First-principles data

GGA-PBEsol run on PtMn3 [Pm-3m], at the lattice parameters of PtNi3 finished: DOS spin polarization near EF = 15.91 %, maximum local spin moment = 0.558 μB [experiment: PtMn3 (Pm-3m): ordered moment 3 μB (for Mn, give or take 0.3, at 77 K, by neutron diffraction, on a powder)]
rev-vdW-DF2 run on hydrogen (H) [P63/mmc] finished: D_calc = 0.135 g/cm^3, average nearest-neighbor distance ⟨dNN⟩ = 0.751 Å, minimum distance from H to any other atom = 0.751 Å [experiment: H2 (hexagonal, P63/mmc): density 0.089 g/cm³]